First-principles data

[PET-OMAD-S (machine-learned potential)] pseudowollastonite-type SrSiO₃, under biaxial strain of +1.6% in the (100) plane: volume = 15.1 Å³/atom [experiment: unstrained SrSiO3 (C2/c): volume 14.87 Å³/atom (293 K, diffraction)]
[HSE06 hybrid DFT] ZnAuBa₄ (P4/mmm): formation energy = -0.30 eV/atom
[MS2] V₂SiSb₃ (P-4m2), using the Ti₂SiSb₃ cell parameters: density of states within about 0.2 eV of the Fermi level = 0.476 states/eV per atom
[DFT (PBEsol)] W₂B (I4/mcm), uniaxially strained by +3% along [100]: lowest optical phonon at the zone centre (negative if imaginary) = -75.33 cm⁻¹
[MACE-MPA-0 (machine-learned potential)] Sr3BaS4 (Cmmm): volume = 29.4 Å³/atom
[PET-MAD-S 1.6 (machine-learned potential)] SnAgPdZr (F-43m): elastic constant C11 = 119.5 GPa, elastic constant C12 = 120.9 GPa, elastic constant C44 = 50.76 GPa
[BEEF-vdW] GaFe₃Sb₂ (P6/mmm): volume = 17.3 Å³/atom
[WC] Zn₃RuY₄ (P4/mmm): density of states within about 0.2 eV of the Fermi level = 0.856 states/eV per atom